With PBE+D3(BJ), we obtain for MoSeTe in P2₁/m a lattice parameter a of 6.290 angstrom, a lattice constant b of 3.284 angstrom, a unit cell dimension c of 13.15 angstrom, a theoretical density of 7.497 g/cm³, an average distance from each atom to its closest neighbor of 2.603 angstrom and a conventional unit cell angle β of 99.32 degrees. Calculations on TiO in P-62m with PBE yield a lattice parameter a of 5.024 angstrom, a unit cell dimension c of 2.876 angstrom, a theoretical density of 5.062 g/cm³, an average distance from each atom to its closest neighbor of 2.021 angstrom and a mean interatomic distance between titanium and its 3 nearest neighbouring atoms of 2.066 angstrom. When it is measured, a = 4.994, c = 2.877 Å (single crystal, X-ray diffraction). When TiO (phase not stated) is measured, the density is 4.95 g/cm³ (298 K). With rev-vdW-DF2, we obtain for AlBN₂ in Cm a lattice parameter a of 10.88 angstrom, a lattice constant b of 2.742 angstrom and a unit cell dimension c of 7.653 angstrom. Calculations on lithium iron arsenide in P4/nmm with PBEsol (remark: doubtful) yield a lattice parameter a of 3.735 angstrom and a unit cell dimension c of 6.056 angstrom. Experiment gives it a = 3.791 Å. With PBE, we obtain for Bi on the Ge site (BiGe) in GeSi₂N₄ in Imma (on 1 of 4 sublattice sites) a lattice parameter a of 5.724 angstrom, a lattice constant b of 5.761 angstrom, a unit cell dimension c of 8.095 angstrom, an average nearest-neighbor distance at the 6-coordinate dopant site of 2.200 angstrom and a relative change in volume per atom of 5.630 %. With PBE+D3(BJ), we obtain for Hf₃SSe₂Te₃ in Cm a lattice parameter a of 14.26 angstrom, a lattice constant b of 3.772 angstrom, a unit cell dimension c of 9.105 angstrom, a theoretical density of 7.857 g/cm³, an average distance from each atom to its closest neighbor of 2.689 angstrom and a conventional unit cell angle β of 106.9 degrees. With PBE+D3(BJ), we obtain for gamma-indium(II) selenide a lattice parameter a of 4.038 angstrom, a unit cell dimension c of 24.92 angstrom, a theoretical density of 5.487 g/cm³, an average distance from each atom to its closest neighbor of 2.662 angstrom and a mean layer spacing of 8.307 angstrom. Experimentally, InSe (R3m) has a = 4.02, c = 25.05 Å (rhombohedral) and a density of 5.59 g/cm³ (rhombohedral). With PBE, we obtain for Hf substituting for Sb (site 1 of 2) in a sheet of Bi2Sb2S3Te3 (1 in 4) a lattice parameter a of 4.277 angstrom, a lattice constant b of 7.248 angstrom, an out-of-plane distance between the outermost atoms of 7.123 angstrom, an average nearest-neighbor distance at the 6-coordinate dopant site of 2.770 angstrom and a change in the in-plane area per atom of 1.815 %. With PBEsol, we obtain for Fe₃CoPdNi in Cm a lattice parameter a of 7.982 angstrom, a lattice constant b of 3.606 angstrom, a unit cell dimension c of 5.086 angstrom, a theoretical density of 9.318 g/cm³, an average distance from each atom to its closest neighbor of 2.478 angstrom and a conventional unit cell angle β of 107.6 degrees. Calculations on a thin film exposing the (100) face of hafnium(IV) oxide (thickness ≈ 10 Å) with PBE yield a lattice parameter a of 3.224 angstrom, a lattice constant b of 4.860 angstrom, an average distance from each atom to its closest neighbor of 2.008 angstrom and an out-of-plane distance between the outermost atoms of 9.267 angstrom. With PBEsol, we obtain for elemental iron in Fm3̄m (remark: doubtful) a lattice parameter a of 3.405 angstrom, a theoretical density of 9.395 g/cm³, an average distance from each atom to its closest neighbor of 2.408 angstrom and a mean interatomic distance between iron and its 12 nearest neighbouring atoms of 2.408 angstrom. In the lab, Fe (Fm-3m) shows a = 3.59 Å (γ, fcc). In the lab, Fe (Im-3m) shows a density of 7870 kg/m³, or 7.87 g/cm³ (at STP). Calculations on fergusonite lutetium orthotantalate in C2/c with PBE yield a lattice parameter a of 6.939 angstrom, a lattice constant b of 10.88 angstrom and a unit cell dimension c of 5.049 angstrom. Calculations on cesium hexaiodotellurate(IV) in Fm3̄m with r²SCAN yield a lattice parameter a of 11.90 angstrom. Experiment gives it a = 11.589 Å (10 K, time-of-flight neutron powder diffraction). Calculations on Au on the Mg site (AuMg) (next to 3 S and 1 Se) in Mg₃S₂Se in P3m1 (on 1 of 12 sublattice sites) with PBEsol yield a lattice parameter a of 4.041 angstrom, a unit cell dimension c of 10.02 angstrom, an average nearest-neighbor distance at the 4-coordinate dopant site of 2.503 angstrom and a relative change in volume per atom of -0.272 %. With PBE, we obtain for Al₅P₃Sb₂ in R3m a lattice parameter a of 4.090 angstrom and a unit cell dimension c of 50.38 angstrom. Calculations on Nb substituting for Hf (site 2 of 2) in Hf2MoWO10 in Cm (1 in 4) with r²SCAN (remark: doubtful) yield a lattice parameter a of 7.649 angstrom. Calculations on P on the Se site (PSe) in WSeTe in P6₃mc (on 1 of 8 sublattice sites) with r2SCAN+D3(BJ) yield a lattice parameter a of 3.422 angstrom, a unit cell dimension c of 13.35 angstrom, an average nearest-neighbor distance at the 3-coordinate dopant site of 2.396 angstrom and a relative change in volume per atom of -1.112 %. With r²SCAN, we obtain for ScCu2N2I in P-6m2 a lattice parameter a of 3.267 angstrom and a unit cell dimension c of 9.427 angstrom. Calculations on SiSn in R3m with PBE yield a lattice parameter a of 4.273 angstrom and a unit cell dimension c of 52.91 angstrom. With PBEsol, we obtain for NiCuSe₂S₂ in P2/m a lattice parameter a of 4.789 angstrom, a lattice constant b of 3.636 angstrom, a unit cell dimension c of 5.730 angstrom, a theoretical density of 5.731 g/cm³, an average distance from each atom to its closest neighbor of 2.283 angstrom and a conventional unit cell angle β of 90.62 degrees. With PBE, we obtain for Ge₃Si₇ in Cm a lattice parameter a of 6.796 angstrom, a lattice constant b of 3.924 angstrom and a unit cell dimension c of 16.17 angstrom. With r2SCAN+D3(BJ), we obtain for InGaSSe in R3m a lattice parameter a of 3.805 angstrom, a unit cell dimension c of 24.30 angstrom, a theoretical density of 4.832 g/cm³, an average distance from each atom to its closest neighbor of 2.490 angstrom and a mean layer spacing of 8.101 angstrom. With PBE, we obtain for Mg₂Zn in I4/mmm a lattice parameter a of 3.163 angstrom, a unit cell dimension c of 11.81 angstrom, a theoretical density of 3.205 g/cm³, an average distance from each atom to its closest neighbor of 2.868 angstrom and a closest atom–atom distance of 2.868 angstrom. With PBEsol, we obtain for a freestanding sheet of ZrPI a lattice parameter a of 3.838 angstrom and an out-of-plane distance between the outermost atoms of 3.250 angstrom.